DFT results

Q: What does DFT (r2SCAN) give for rhombohedral B2AsSb in R3m, no. 160 (-3% [1-100] uniaxial strain)?
A: The volume is 15.6 Å³ per atom.

Q: What does r2SCAN+rVV10 give for ZrTa2Rh9 in P-3m1?
A: The volume is 14.5 Å³ per atom.

Q: What does MS-B86bl give for cubic RhAsTe in P213, no. 198?
A: The volume is 19.6 Å³ per atom.

Task: estimate the DFT (PBEsol) result for hexagonal SiSn in P-6m2, no. 187 (at 0.5 GPa).
Answer: volume 26.6 Å³ per atom

In the lab, SrZnO2 (Pnma) at ambient pressure shows a volume of 13.90 Å³/atom (diffraction).
Q: What does DFT (PBEsol) give for orthorhombic strontium zinc oxide in Pnma, no. 62 (at 4 GPa)?
A: The volume is 13.0 Å³ per atom.

Q: What does SevenNet-0 (machine-learned potential) give for orthorhombic ScPt2In in Cmcm, no. 63?
A: The volume is 17.6 Å³ per atom.

Task: estimate the PET-MAD-S 1.6 (machine-learned potential) result for hexagonal Ta3NbN4 in P-6m2, no. 187.
Answer: volume 10.8 Å³ per atom

Task: estimate the DFT (r2SCAN) result for rhombohedral Na2TlBiI6 in R3, no. 146.
Answer: volume 42.3 Å³ per atom

Task: estimate the DFT (PBEsol) result for monoclinic Rh10SnPb in C2/m, no. 12 (remark: doubtful: it relaxed to a cell whose proportions differ from the given one's by over 8%).
Answer: volume 14.6 Å³ per atom

Q: What does DFT (r2SCAN) give for cubic KSrRhH6 in F-43m, no. 216 (ε_biax = +1% in the (110) plane)?
A: The volume is 13.0 Å³ per atom.

Task: estimate the PBEsol+D3(BJ) result for CaAsO2Cl in P21/m.
Answer: volume 16.9 Å³ per atom

Q: What does DFT (PBEsol) give for Pt2PdCu3 in P4/mmm?
A: The volume is 13.2 Å³ per atom.

Task: estimate the DFT (r2SCAN) result for monoclinic Si2S3O in C2, no. 5.
Answer: volume 20.6 Å³ per atom

Task: estimate the PBEsol+D3(BJ) result for monoclinic MgZn3Se4 in Pm, no. 6.
Answer: volume 23.2 Å³ per atom

Task: estimate the DFT (r2SCAN) result for tetragonal ZrPt2Cu in I4/mmm, no. 139.
Answer: volume 15.7 Å³ per atom

Q: What does HISS give for monoclinic ZnHg4SSeTe3 in Cm, no. 8?
A: The volume is 30.0 Å³ per atom.

Q: What does r2SCAN+rVV10 give for monoclinic Cd2Pb2AsP2Sb in C2, no. 5?
A: The volume is 29.5 Å³ per atom.

Q: What does MACE-MPA-0 (machine-learned potential) give for tetragonal Ta2Sn in I4/mmm, no. 139?
A: The volume is 18.9 Å³ per atom.

Task: estimate the r2SCAN+D3(BJ) result for monoclinic nitrosyl chloride in P21/c, no. 14 (at 6 GPa).
Answer: volume 14.8 Å³ per atom

When LuVO4 (I41/amd) at ambient pressure is measured, the volume is 12.80 Å³/atom (298 K, diffraction).
Task: estimate the rev-vdW-DF2 result for zircon-type lutetium orthovanadate in I41/amd, no. 141 (at 6 GPa).
Answer: volume 12.4 Å³ per atom

Q: What does hybrid DFT (HSE06) give for tetragonal Sc2FeCuCo4C2 in I4/mmm, no. 139 (at 4 GPa)?
A: The volume is 10.7 Å³ per atom.

Q: What does DFT (r2SCAN) give for rhombohedral C2GeSi7 in R3m, no. 160?
A: The volume is 16.2 Å³ per atom.

In the lab, unstrained HgTe (F-43m) shows a volume of 33.70 Å³/atom (diffraction).
Q: What does DFT (r2SCAN) give for cubic mercury telluride in F-43m, no. 216 (ε_biax = +2.4% in the (001) plane)?
A: The volume is 36.0 Å³ per atom.

Q: What does DFT (PBEsol) give for orthorhombic Al3GaSb2Bi2 in Fmm2, no. 42 (-1% [010] uniaxial strain)?
A: The volume is 30.3 Å³ per atom.